Computed values

crystal & symmetry & system & observed & functional & remark & result \\
\hline
AlAgAu2 & P4/mmm & neutral silver vacancy (VAg), 32-atom cell & - & SCAN+rVV10 & - & density of states N(E) averaged over approximately EF ± 0.4 eV 0.275 states/eV per atom \\
MoTa2ZrC3 & Cm & - & - & N12 & - & density of states N(E) averaged over approximately EF ± 0.4 eV 0.342 states/eV per atom \\
ScYSe2 & R-3m & tellurium replacing selenium (TeSe), 1 in 14 & - & r2SCAN & - & ΔE_sub 1.16 eV \\
TiPd5Si & P4/mmm & neutral Ti-on-Pd antisite (12-fold site), 28-atom cell, from the pure elements & - & HSE06 & doubtful: it includes the strain energy of another functional's geometry & formation enthalpy 1.46 eV \\
Ti3N & P6322 & neutral interstitial titanium (Ti_{i}), 24-atom cell, N-rich & - & r2SCAN & doubtful & formation enthalpy 5.10 eV \\
ScAu5 & - & (010) film, about 8 Å thick & - & r2SCAN & - & workfunction 4.55 eV \\
CdSiP2 (cadmium silicon phosphide) & I-42d & antimony replacing silicon (SbSi), 1 in 8 & - & PBEsol & - & ΔE_sub 2.12 eV \\
Ba2Ag2CoO2Se2 & I4/mmm & - & band gap 1.49 eV (optical) & HSE06 & doubtful & calculated bandgap 1.42 eV \\
ordered Sn0.4Ge0.6Te & Cm & (010)-oriented surface, 4.3 Å film & - & PBEsol & - & E_vac − E_CBM 3.99 eV \\
AlCu2BSe4 & I-4 & (100)-oriented surface, 5.4 Å film & - & HSE06 & doubtful: the cells may differ in a second way, such as a distortion that only some of them made, so their differences needn't come from the stated change & surface energy per unit area 0.69 J m-2 \\
LaPdGe2Si & I4mm & (100) surface, 11.1 Å film & - & r2SCAN & - & avg. NN distance rNN 2.602 angstrom; film thickness (nucleus to nucleus) 9.266 angstrom; minimum nearest-neighbour distance 2.381 angstrom \\
CdTe (cadmium telluride) & Pbca & (010)-oriented surface, 13.8 Å film & CdTe (F-43m): ionisation energy 5.78 eV & PBEsol & - & ionization potential (IP) 5.38 eV \\
HfPd2Sn & - & (110) film, about 9 Å thick & - & r2SCAN & - & density of states N(E) averaged over approximately EF ± 0.2 eV 0.545 states/eV per atom \\
TiMoAlN & P-3m1 & neutral Mo vacancy, 32-atom cell & - & r2SCAN & - & average outward relaxation of the first-neighbor shell around the defect -0.062 angstrom; greatest distance moved by any host atom 0.167 angstrom \\
ZnSr2PAs & Cmc21 & (110)-oriented surface, 8.2 Å film & - & HSE06 & - & surface energy per unit area 0.84 J m-2 \\
AlTi3O & Cmcm & (110)-oriented surface, 11.6 Å film & - & SevenNet-l3i5 (machine-learned potential) & - & surface energy per unit area 1.45 J m-2 \\
SnCuSb2 & I-42d & - & - & LDA & - & density of states N(E) averaged over approximately EF ± 0.2 eV 0.520 states/eV per atom \\
Ti2Zr2As4TeSe3 & C2 & - & - & PBEsol & - & density of states N(E) averaged over approximately EF ± 0.4 eV 0.215 states/eV per atom; ΔH_mix relative to ZrTiAs2Te2 (Imm2) and ZrTiAs2Se2 (Imm2) 14.31 meV/atom \\
FeV3Hf2 & P63/mmc & (10-10)-oriented surface, 8.9 Å film & - & r2SCAN & - & density of states N(E) averaged over approximately EF ± 0.2 eV 1.123 states/eV per atom \\
MnCuSeTe & Cm & neutral interstitial selenium (Se_{i}), 32-atom cell & - & HSE06 & - & density of states N(E) averaged over approximately EF ± 0.4 eV 0.294 states/eV per atom; electron spin polarization in an energy window around EF 2.28 %; total magnetization of the cell 0.178 μB; maximum atom-resolved spin moment 4.403 μB \\
In2Sc2S & R-3m & (11-20)-oriented surface, 3.5 Å film & - & r2SCAN+SOC & - & surface energy per unit area 0.89 J m-2 \\
Sr2OTe & Cmcm & (110)-oriented surface, 12.2 Å film & - & HISS & - & calculated minimum direct energy gap 2.715 eV \\
Mn2AlO6 & P-31m & (10-10) surface, 4.1 Å film & - & PBEsol & - & magnetic moment 0.33 Bohr magnetons per atom \\
TaVC2 & P3 & neutral tantalum vacancy (Vac_{Ta}) (site 1 of 3), 36-atom cell & - & r2SCAN+SOC & - & density of states N(E) averaged over approximately EF ± 0.4 eV 0.451 states/eV per atom \\
LaNbO4 & I41/a & As substituting for Nb, 25% As & undoped LaNbO4 (monoclinic fergusonite, C2/c): band gap 4.35 eV (powder, UV-vis diffuse reflectance) & HSE06 & - & calculated maximum gap around the Fermi energy 5.927 eV; calculated HOMO-LUMO energy gap ΔEHL 5.927 eV \\
MoW4Ta2 & Cm & neutral molybdenum-on-tantalum antisite (MoTa) (next to 1 Mo, 2 Ta and 5 W), 28-atom cell, from the pure elements & - & PBEsol & - & formation enthalpy 0.07 eV \\
In2Cu2Ni2TiHf & P-4m2 & neutral titanium-on-hafnium antisite (TiHf), 32-atom cell, from the pure elements & - & r2SCAN & - & formation enthalpy 0.25 eV \\
B4PAs2Sb & R3m & - & - & r2SCAN & - & hole effective mass (harmonic mean over directions) 0.267 m₀ \\
Ag5Pt & P4/mmm & (110)-oriented surface, 4.0 Å film & - & rev-vdW-DF2 & doubtful & density of states N(E) averaged over approximately EF ± 0.2 eV 0.443 states/eV per atom \\
Al3Ga2InP6 & P-4m2 & neutral gallium-on-aluminum antisite (GaAl) (site 1 of 2), 24-atom cell & - & r2SCAN & - & average outward relaxation of the first-neighbor shell around the defect -0.001 angstrom; greatest distance moved by any host atom 0.003 angstrom \\
In5AgS4Se4 & P-42m & phosphorus replacing selenium (PSe), 1 in 8 & - & r2SCAN & - & ΔE_sub 1.73 eV \\
YAP (yttrium orthoaluminate) & - & phosphorus replacing oxygen (PO) (4-fold site), 4.17% P & - & HSE06 & - & calculated maximum gap around the Fermi energy 3.402 eV; calculated HOMO-LUMO energy gap ΔEHL 1.865 eV; total magnetization of the cell 1 μB; maximum atom-resolved spin moment 0.388 μB \\